triclinic Ag2CuSbO4 (space group P1) was studied in HSE06 hybrid DFT, where its theoretical least direct gap equals 1.06 eV and its theoretical band gap with spin-orbit coupling equals 0.48 eV. BaHfN2 (space group P4/nmm) was studied in HSE06 hybrid DFT, where its theoretical least direct gap equals 2.32 eV. In the lab, it shows a smallest direct gap of 2.18 eV (298 K, diffuse reflectance). triclinic Sr4RhSn11O16 (space group P1) was studied in HSE06 hybrid DFT, where its theoretical least direct gap equals 1.79 eV. Within PBE0, rhombohedral K4Sn2Si3O12 (space group R-3c) is found to have a theoretical least direct gap of 5.68 eV and a density of 3.95 g/cm³. Within HSE06 hybrid DFT, tetragonal TiGeO4 (space group I41md) is found to have a theoretical least direct gap of 3.17 eV and a theoretical band gap with spin-orbit coupling of 3.17 eV. cubic GdF3 (gadolinium trifluoride) (space group Fm-3m) was studied in HSE06 hybrid DFT, where its theoretical least direct gap equals 8.06 eV and its theoretical band gap with spin-orbit coupling equals 7.70 eV. In the lab, GdF3 (Pnma) shows a band gap of 11.0 eV (film). monoclinic Be2Sn2As3P (space group C2) was studied in HSE06 hybrid DFT, where its theoretical least direct gap equals 1.53 eV, its theoretical band gap with spin-orbit coupling equals 1.26 eV, its density equals 4.94 g/cm³ and its energy above competing phases equals 6 meV/atom. scheelite thorium germanate was studied in HSE06 hybrid DFT, where its theoretical least direct gap equals 6.08 eV and its theoretical band gap with spin-orbit coupling equals 6.03 eV. Within HSE06 hybrid DFT, tetragonal ZnIn2SnP4 (space group I-4) is found to have a theoretical least direct gap of 1.51 eV and a theoretical band gap with spin-orbit coupling of 1.48 eV. spinel-type HgAl2Se4 was studied in r2SCANh, where its theoretical least direct gap equals 1.50 eV, its theoretical band gap with spin-orbit coupling equals 1.37 eV, its density equals 5.91 g/cm³ and its energy above competing phases equals 55 meV/atom. In the lab, it shows a density of 6.06 g/cm³ (spinel, metastable high-pressure phase, X-ray density). monoclinic Rb3FeO3 (space group C2/m) was studied in r2SCAN+U, where its theoretical least direct gap equals 2.62 eV. Within HSE06 hybrid DFT, monoclinic LiCr3O8 (space group C2/m) is found to have a theoretical least direct gap of 3.36 eV, a density of 3.36 g/cm³ and an energy above competing phases of 58 meV/atom. Within r2SCAN meta-GGA, monoclinic BaSc2Si3O10 (space group P21/m) is found to have a theoretical least direct gap of 5.49 eV. monoclinic In2Ge2O7 (indium germanate) (space group P21/c) was studied in HSE06 hybrid DFT, where its theoretical least direct gap equals 3.79 eV. Experiment gives In2Ge2O7 (C2/m) a band gap of 4.43 eV. Within HSE06 hybrid DFT, monoclinic Na2MgSnTe4 (space group C2) is found to have a theoretical least direct gap of 1.95 eV and a theoretical band gap with spin-orbit coupling of 1.49 eV. orthorhombic LaInO3 (space group Pnma) was studied in HSE06 hybrid DFT, where its theoretical least direct gap equals 4.38 eV. orthorhombic ScMoO4 (space group Pbcn) was studied in r2SCAN0, where its theoretical least direct gap equals 2.66 eV and its density equals 5.01 g/cm³. Within HSE06 hybrid DFT, Pb2O(CO3) (space group P212121) is found to have a theoretical least direct gap of 4.56 eV. Within HSE06 hybrid DFT, orthorhombic BaSr2O3 (space group Immm) is found to have a theoretical least direct gap of 3.93 eV. Within HSE06 hybrid DFT, rhombohedral HgCdSeS (space group R3m) is found to have a theoretical least direct gap of 0.69 eV and a theoretical band gap with spin-orbit coupling of 0.58 eV. hemimorphite (Zn4Si2O7(OH)2·H2O) was studied in HSE06 hybrid DFT, where its theoretical least direct gap equals 5.46 eV. 8-manganese tetraphosphide was studied in HSE06 hybrid DFT, where its theoretical least direct gap equals 1.65 eV. In the lab, MnP4 (C2/c) shows a band gap of 0.28 eV (monoclinic 8-layer (8L), single crystal, thermal gap, twice the resistivity activation energy, resistivity vs temperature). Within HSE06 hybrid DFT, CuGa2AsTe2 (space group I-4m2) is found to have a theoretical least direct gap of 0.94 eV and a theoretical band gap with spin-orbit coupling of 0.75 eV. Within HSE06 hybrid DFT, α-neodymium sesquisulfide (remark: 4f levels left out) is found to have a theoretical least direct gap of 1.53 eV and a theoretical band gap with spin-orbit coupling of 1.47 eV. In experiments on Nd2S3 (phase not stated), the band gap is 2.65 eV. In experiments on Nd2S3 (γ, Th3P4-defect structure, I-43d), the optical gap is 3.0 eV (approximate, optical absorption). orthorhombic Sr2ZnS3 (space group Pnma) was studied in HSE06 hybrid DFT, where its theoretical least direct gap equals 3.37 eV and its theoretical band gap with spin-orbit coupling equals 3.36 eV. Within HSE06 hybrid DFT, orthorhombic CuTaS3 (space group Pnma) is found to have a theoretical least direct gap of 1.18 eV and a theoretical band gap with spin-orbit coupling of 1.15 eV. As measured, it has an optical gap of 1.0 eV (roughly, at an unstated temperature, by diffuse reflectance, on a powder) and a band gap of 1.24 eV (photoluminescence). orthorhombic ZnBe2S3 (space group Cmc21) was studied in HSE06 hybrid DFT, where its theoretical least direct gap equals 4.90 eV. Within HSE06 hybrid DFT, cubic Sr3N2 (strontium nitride) (space group Ia-3) is found to have a theoretical least direct gap of 1.21 eV and a theoretical band gap with spin-orbit coupling of 1.18 eV. tetragonal Tl2CdGeTe4 (space group I-42m) was studied in HSE06 hybrid DFT, where its theoretical least direct gap equals 0.76 eV. Within HSE06 hybrid DFT, LaSbO4 (space group P21/c) is found to have a theoretical least direct gap of 4.31 eV. Within r2SCAN+D4, monoclinic Bi2AsS2 (space group C2/m) is found to have a theoretical least direct gap of 0.55 eV. rhombohedral CdAlBiTe (space group R3m) was studied in HSE06 hybrid DFT, where its theoretical least direct gap equals 0.58 eV, its theoretical band gap with spin-orbit coupling equals 0.00 eV, its density equals 5.90 g/cm³ and its energy above competing phases equals 4 meV/atom.